We ran r2SCAN+rVV10 on Br₂Cl₄K₂Te (No. 87) and found that its mass per unit volume is 3.17 g/cm3, its energy relative to competing phases is 4 meV per atom and its cohesive energy Ec is 2.79 eV per atom.
When Hg4As2BrCl (Pmma) is calculated with r2SCAN+D4, the V/N is 30 Å³/atom.
When Pd2Tl2Pb (P-3m1) is calculated with DFT-r2SCAN, the net magnetization is 0.0 μB/atom.
When the hafnium zirconium oxide HfZrO₄ (No. 18) is calculated with r2SCAN, for one domain at 0 K, the abs(d33) is 0.0 pC/N.
When AsSi (No. 194) is calculated with r2SCAN+rVV10, the V/N is 23 Å³/atom.
We ran r2SCAN+rVV10 on RbB2F7 (P2) and found that its formation energy per atom is -3.2 eV per atom.
We ran DFT-HSE06 on BaCa₂NP (No. 9) and found that its computed minimum direct band gap is 1.91 eV.
We ran DFT-r2SCAN on the cesium thallium chloride CsTlCl₂ (No. 225) and found that its electronic contribution to the dielectric constant is 3.70.
We ran r2SCAN+rVV10 on TlAu(SO4)2 (C2/m) and found that its net magnetization is 0.0 μB/atom.
We ran r2SCAN+rVV10 on the thallium tungsten molybdenum oxide Tl₄WMoO₈ (No. 1) and found that its pressure coefficient of the mean refractive index is 43.21 10⁻³ per GPa, its maximum stress-optic coefficient is 50.39 per TPa, its maximum M2 (longitudinal acoustic mode) is 159.4 10⁻¹⁵ s³/kg and its highest value of the Brillouin figure n⁷p²/(ρv) is 920 10⁻⁹ m² s/kg.
We ran DFT-PBE on RaPdHg (P63/mmc) and found that its computed electronic band gap is 0.0 eV.
We ran optB86b-vdW on WI2F6 (C2/m) and found that its formation energy per atom is -2.1 eV per atom.
When Ca₂MgAl₂ intermetallic (No. 71) is calculated with r2SCAN, for the best-conducting or the mean polarisation, the lowest plasmon energy (best-conducting or mean polarization) is 11.13 eV.
We ran DFT-r2SCAN on MgNi2Be3 (P6/mmm) and found that its computed electronic band gap is 0.0 eV.
When BaCdSn intermetallic (No. 189) is calculated with DFT-r2SCAN, the formation energy per atom is -0.6 eV per atom.
We ran DFT-r2SCAN on AsCaHMn (No. 129) and found that its hole effective mass in the heaviest direction is 1.34 m₀, its splitting between the top two valence bands at the VBM is 0.13 eV, its closest approach in energy of the next band to the lowest conduction band in the vicinity of the CBM is 0.00 eV and its closest approach in energy of the top valence band to the next lower band around the VBM is 0.03 eV.
We ran a learned potential, on a structure that the potential relaxed and DFT didn't on the lithium niobium nitride LiNb₂N₃ (No. 12) and found that its volume after relaxation with a machine-learning interatomic potential instead of DFT is 9.96 Å³/atom, its MLFF formation energy E_form of the MLFF-optimised structure without DFT re-optimisation is -1.134 eV per atom and its MLIP energy above competing phases (MLIP-relaxed structure, no DFT relaxation) is 23 meV per atom.
When Li4ZnAs2 (R3m) is calculated with r2SCAN+rVV10, the static dielectric constant is 18.
We ran DFT-r2SCAN on Mg₄CuTl₅ intermetallic (No. 83) and found that its mass per unit volume is 8.28 g/cm3, its energy relative to competing phases is 71 meV per atom, its cohesive energy Ec is 2.10 eV per atom and its Fermi-level density of states is 0.37 per eV per atom.
When KRh2In4 (P4/mmm) is calculated with DFT-PBE, the mass per unit volume is 6.28 g/cm3, the energy relative to competing phases is 122 meV per atom, the cohesive energy Ec is 3.26 eV per atom and the Fermi-level density of states is 0.49 per eV per atom.
When the palladium bismuth antimonide PdBiSb (No. 198) is calculated with DFT-r2SCAN, the net magnetization is 0.0 μB/atom.
When the barium scandium oxide Ba₂Sc₂O₅ (No. 55) is calculated with DFT-r2SCAN, the net magnetization is 0.0 μB/atom.
When CsBiF4 (P21/c) is calculated with HSE06 with spin-orbit coupling, the HSE06 spin-splitting energy ΔE at the CBM is 0.000 meV, the HSE06 band-gap energy (SOC included) is 5.69 eV, the VBM spin splitting (HSE06) is 0.000 meV, the HSE06 Rashba coefficient αR at the CBM is 0.00 eV Å, the HSE06 valence-band-edge Rashba constant is 0.00 eV Å and the HSE06+SOC band gap indirectness (E_dir − Eg) is 0.04 eV.
We ran DFT-PBE on Au₂BaGeSe₄ (No. 23) and found that its computed electronic band gap is 0.7 eV.
When B₂BaF₈ (No. 12) is calculated with r2SCAN, of the electrons alone, at long wavelengths, the birefringence is 0.016 and the refractive index n is 1.427.
When stibnite Sb2S3 (Pnma) is calculated with r2SCAN+D4, the formation energy per atom is -0.3 eV per atom. In the lab, Sb2S3 (Pnma) shows a formation enthalpy of -151.4 kJ/mol (stibnite, 298.15 K).
When AlAsO4 (I-4) is calculated with DFT-HSE06, the computed electronic band gap is 6.6 eV.
When the strontium cadmium selenide SrCdSe₂ (No. 156) is calculated with DFT-r2SCAN, the mass per unit volume is 4.86 g/cm3, the energy relative to competing phases is 125 meV per atom and the cohesive energy Ec is 3.43 eV per atom.
When Ba₃ClNaS₃ (No. 160) is calculated with DFT-r2SCAN, the formation energy per atom is -2.3 eV per atom.
We ran anisotropic Eliashberg theory in PBEsol on the lithium zirconium phosphide Li₃ZrP₂ (No. 164) and found that its Tc (aniso. Eliashberg) is 1.3 K.
When beta-GaS (No. 194) is calculated with r2SCAN+D4, the closest approach in energy of the top valence band to the next lower band around the VBM is 0.97 eV, the mh* along the lightest direction is 0.22 m₀, the hole effective mass in the heaviest direction is 2.54 m₀, the splitting between the top two valence bands at the VBM is 1.35 eV, the mean in-plane effective mass of holes mh* is 2.54 m₀ and the energy of the lowest opposite-spin conduction state above the conduction band minimum is 0.00 eV.
When F₂Ge (No. 19) is calculated with rev-vdW-DF2, the V/N is 16 Å³/atom. Experiment gives it a volume of 16.73 Å³/atom (diffraction).